Simulation summary

3C-aluminum nitride, start: r²SCAN | G0W0@r2SCAN | minimum over k of Ec(k) − Ev(k) in r2SCAN-based G0W0: 6.31 eV | energy of the minimum direct gap above Eg in r²SCAN-based G₀W₀: 0.95 eV; vs experimental value: AlN (F-43m): smallest direct gap 5.93 eV (film, spectroscopic ellipsometry)
ordered Mg0.5Zn0.5S (P-4m2) | r2SCAN meta-GGA | magnetic moment: 0.00 μB/atom